Simulation summary

orthorhombic GeLiNO (Pmmn, orthorhombic) / GGA-PBEsol / static permittivity 22.4
ZnV2O6 (Amm2), -1% biaxial strain in the (001) plane / GGA-PBEsol / static permittivity 14.3 [measured: unstrained ZnV2O6 (C2/m): static permittivity 14.6 (polycrystal, microwave dielectric measurement)]
rhombohedral Cs3F4Tl (R3m, rhombohedral) / r²SCAN+D3(BJ)-ATM / static permittivity 7.7
tetragonal MgIn2Se4 (magnesium indium selenide) (I-42m, tetragonal) / r²SCAN / static permittivity 9.1
3R-copper aluminum dioxide, under biaxial strain of +1% in the (10-10) plane / LDA / static permittivity 9.6 [measured: unstrained CuAlO2 (R-3m): static permittivity 9.3 (single crystal, in the basal plane, infrared reflectance and fringe fit)]
monoclinic Ba2Cl2HgO2 (C2/m, monoclinic) / r²SCAN+D3(BJ)-ATM / static permittivity 9.8
rhombohedral AlCa2O6Ta (R-3, rhombohedral) / GGA-PBEsol / static permittivity 45.6 [measured: Ca(Al0.5Ta0.5)O3 (alloy, perovskite, P21/c): static permittivity 20 (ceramic, microwave frequency)]
tetragonal CsF4Ga (P4/mmm, tetragonal) / r²SCAN / static permittivity 7.8